When CuPtTe₂ (P4/mmm) is calculated with DFT (PBEsol), the DOS within ~0.4 eV of EF is 0.516 states/eV per atom.

We ran DFT (r2SCAN) on a lead substitutional on gallium (Pb_Ga) in D019 GaTi₃ (site fraction 1/6) and found that its lattice parameter a is 5.729 Å, its length of lattice vector c is 4.656 Å, its avg. dopant–NN distance (12 neighbors) is 2.913 Å and its volumetric strain based on volume per atom is 2.377 %.

We ran DFT (PBEsol) on Fe₃Mn₃SbP₂ (P-6) and found that its magnetic moment per atom is 1.36 Bohr magnetons per atom.

We ran PET-OMat-S (machine-learned potential) on the (100) surface plane of TaSiAs (P4/nmm) (film 8.7 angstroms in thickness) and found that its surface formation energy is 1.93 J/m2.

We ran PBE+D3(BJ) on a sheet of NbWS4 (Cm) (1 layer) and found that its cleaving energy is 0.59 J/m2.

When the (001) surface plane of Ta₂HfC₃ (I4/mmm) (film 6.7 angstroms in thickness) is calculated with vdW-DF-cx, the electron work function is 3.66 eV.

When an aluminum substitutional on tin (Al_Sn) in a sheet of SnGeS₂ (doped with 25% aluminum) is calculated with HSE06@PBE (remark: doubtful), the conduction band minimum below the vacuum level is 4.03 eV.

We ran PET-OMat-S (machine-learned potential) on SnSiC₂ (P-4m2) and found that its average volume per atom is 13.2 Å³/atom.

We ran DFT (PBE) on MnB₂ (manganese diboride) (P6/mmm) (remark: not the ground state) and found that its lattice parameter a is 2.984 Å and its length of lattice vector c is 2.933 Å. In the lab, it shows a = 3.009, c = 3.037 Å (hexagonal).

When a bromine substitutional on chlorine (Br_Cl) in KCsHCl (P4mm) (site fraction 1/8) is calculated with DFT (PBEsol), the lattice parameter a is 4.362 Å, the length of lattice vector c is 6.934 Å, the avg. dopant–NN distance (6 neighbors) is 3.309 Å and the volumetric strain based on volume per atom is 1.326 %.

We ran MACE-MPA-0 (machine-learned potential) on Hg₃Li (P6₃/mmc) and found that its ΔHf is -0.19 eV/atom. As measured, it has a formation enthalpy of -112.1 kJ/mol (291 K, thermochemical data quoted from Bichowsky and Rossini).

We ran SevenNet-l3i5 (machine-learned potential) on the (100) surface of D022-TiGa3 (I4/mmm) (5.7 Å film) and found that its surface formation energy is 1.22 J/m2.

We ran DFT (PBEsol) on a freestanding sheet of Cr₂IBr₅ (remark: doubtful) and found that its ionization potential (IP) is 6.05 eV.

When ZnMgSi₂N₄ (Pc) is calculated with DFT (PBEsol), the crystallographic density Dx is 4.005 g/cc, the average nearest-neighbor distance ⟨dNN⟩ is 1.821 Å, the lattice parameter a is 5.015 Å, the b is 5.256 Å, the length of lattice vector c is 8.085 Å and the interaxial angle β in the conventional cell is 128.2 °.

When the (110) surface plane of HfTiCrN₃ (I4mm) (film 4.3 angstroms in thickness) is calculated with DFT (PBEsol), the magnetic moment per atom is 0.27 Bohr magnetons per atom.

We ran DFT (r2SCAN) on the (100) surface plane of Ti₂Ag₂SiGe (Pmn2₁) (film 7.6 angstroms in thickness) and found that its DOS within ~0.2 eV of EF is 0.819 states/eV per atom.